{"compound": "WVC2", "space_group": "Pmm2", "system": "+1% biaxial strain in the (001) plane", "method": "PBEsol", "volume [Å³/atom]": 10}
{"compound": "orthorhombic KCNTe", "space_group": "#57", "method": "r2SCAN", "volume [Å³/atom]": 26}
{"compound": "monoclinic Sn2Cu3Ni3", "space_group": "#6", "method": "MACE-MPA-0 (machine-learned potential)", "volume [Å³/atom]": 14}
{"compound": "trigonal Nb4TaZrN6", "space_group": "#156", "system": "+1.5% equibiaxial strain in (0001)", "method": "PET-MAD-S 1.6 (machine-learned potential)", "volume [Å³/atom]": 11}
{"compound": "MgO", "space_group": "Fm-3m", "method": "r2SCAN+D3(BJ)", "volume [Å³/atom]": 9, "experimental value": "volume 9.35 Å³/atom (300 K, diffraction)"}
{"compound": "cubic HgY", "space_group": "#221", "system": "-2% equibiaxial strain in (001)", "method": "vdW-DF-cx", "volume [Å³/atom]": 24, "experimental value": "unstrained HgY (Pm-3m): volume 24.96 Å³/atom (diffraction)"}
{"compound": "orthorhombic VZrTi2Si4", "space_group": "#47", "method": "r2SCAN", "volume [Å³/atom]": 15}
{"compound": "α′-Ag3In", "space_group": "Pm-3m", "method": "WC", "volume [Å³/atom]": 18, "experimental value": "volume 17.79 Å³/atom (diffraction)"}
{"compound": "pyrite-type PdSe2", "system": "+3% equibiaxial strain in (010)", "method": "rev-vdW-DF2", "volume [Å³/atom]": 21, "experimental value": "unstrained PdSe2 (Pbca): volume 21.20 Å³/atom (diffraction)"}
{"compound": "hexagonal NbTi9", "space_group": "#187", "system": "[0001] axis strained uniaxially by -1.5%", "method": "PET-MAD-S 1.6 (machine-learned potential)", "volume [Å³/atom]": 17}
{"compound": "tetragonal AlNiMn6C2", "space_group": "#123", "method": "PBEsol", "volume [Å³/atom]": 11}
{"compound": "monoclinic NiTiZr2Si4", "space_group": "#6", "system": "[010] axis strained uniaxially by -3%", "method": "PBE", "volume [Å³/atom]": 15}
{"compound": "monoclinic AlCoNb2S2", "space_group": "#6", "method": "PBEsol", "volume [Å³/atom]": 15}
{"compound": "GeC", "space_group": "P63/mmc", "system": "started as NiAs type", "method": "GFN1-xTB (tight binding)", "volume [Å³/atom]": 11}
{"compound": "orthorhombic CdBe3O4", "space_group": "#38", "method": "PBE", "volume [Å³/atom]": 10}
{"compound": "InGaAlP3", "space_group": "P3m1", "system": "+1% biaxial strain in the (0001) plane", "method": "PBEsol", "volume [Å³/atom]": 22}
{"compound": "Hf3ZrO8", "space_group": "Cmmm", "method": "optB88-vdW", "volume [Å³/atom]": 11}
{"compound": "orthorhombic PdPtSi2", "space_group": "#31", "method": "SevenNet-0 (machine-learned potential)", "volume [Å³/atom]": 15}
{"compound": "γ-CuTi", "space_group": "#129", "system": "[001] axis strained uniaxially by -3%", "method": "EAM (force field)", "volume [Å³/atom]": 15, "experimental value": "unstrained CuTi (P4/nmm): volume 14.22 Å³/atom (diffraction)"}
{"compound": "hexagonal Al3Ta3C5", "space_group": "#194", "system": "[1-100] axis strained uniaxially by +0.5%", "method": "PBEsol", "volume [Å³/atom]": 11}
{"compound": "W2MoS9", "space_group": "Cmmm", "system": "at 1 GPa", "method": "PET-OMAD-S (machine-learned potential)", "volume [Å³/atom]": 27}
{"compound": "orthorhombic CdBeSeS", "space_group": "#25", "method": "PBEsol", "volume [Å³/atom]": 20}
{"compound": "tetragonal Ni2SrGe2", "space_group": "#139", "method": "MACE-MPA-0 (machine-learned potential)", "volume [Å³/atom]": 18}
{"compound": "monoclinic InBAsSb", "space_group": "#6", "method": "r2SCAN", "volume [Å³/atom]": 23}
{"compound": "HfNbCN", "space_group": "R3m", "system": "+3% biaxial strain in the (0001) plane", "method": "PET-MAD-S 1.6 (machine-learned potential)", "volume [Å³/atom]": 12}
{"compound": "rhombohedral Zr2Hf2CN3", "space_group": "#166", "method": "r2SCAN", "volume [Å³/atom]": 12}
{"compound": "rhombohedral MoNb", "space_group": "#166", "method": "PET-OMat-S (machine-learned potential)", "volume [Å³/atom]": 17}
{"compound": "ZnAl2SiN4", "space_group": "Pm", "method": "PBEsol", "volume [Å³/atom]": 10}
{"compound": "GaCu2Zn", "space_group": "P4/mmm", "method": "SevenNet-l3i5 (machine-learned potential)", "volume [Å³/atom]": 13}
{"compound": "rock-salt CaTe", "space_group": "Fm-3m", "method": "RPBE", "volume [Å³/atom]": 34, "experimental value": "volume 31.93 Å³/atom (diffraction)"}
{"compound": "rhombohedral Ga2In2Sb3P", "space_group": "#160", "system": "[11-20] axis strained uniaxially by +4.5%", "method": "r2SCAN+D4", "volume [Å³/atom]": 30}
{"compound": "orthorhombic Ga2NbScSb2", "space_group": "#38", "system": "+2.4% equibiaxial strain in (001)", "method": "PBEsol", "volume [Å³/atom]": 20}